r²SCAN run on Au8Ta in No. 71, non-spin-polarized finished: mean atomic volume = 17.5 A^3/atom
r2SCAN+rVV10 run on BiCa3O in No. 221, non-spin-polarized finished: mean atomic volume = 22.4 A^3/atom
r²SCAN run on AgInSe2 in No. 166 finished: mean atomic volume = 22.6 A^3/atom [observed: AgInSe2 (I-42d): volume 27.00 Å³/atom (diffraction)]
r²SCAN run on BaCrN2 in Cmce finished: mean atomic volume = 16.2 A^3/atom
r2SCAN+rVV10 run on ordered AlAs0.25P0.75 in No. 38 finished: mean atomic volume = 21.0 A^3/atom
r2SCAN+rVV10 run on dolomite CaMg(CO3)2 in R-3 finished: mean atomic volume = 10.5 A^3/atom [observed: volume 10.67 Å³/atom (297 K, diffraction)]
r2SCAN+rVV10 run on GeMn7N2 in No. 225 finished: mean atomic volume = 12.4 A^3/atom
r2SCAN+U run on CoHF3 in Pnma finished: mean atomic volume = 11.3 A^3/atom
r²SCAN run on Mg2PtSn in No. 61, non-spin-polarized finished: mean atomic volume = 19.5 A^3/atom
r²SCAN run on In3Rb2 in No. 139 finished: mean atomic volume = 38.1 A^3/atom
r²SCAN run on AuN2Sb in No. 122 finished: mean atomic volume = 15.5 A^3/atom
r2SCAN+rVV10 run on Cu2PSe3 in Imm2 finished: mean atomic volume = 20.2 A^3/atom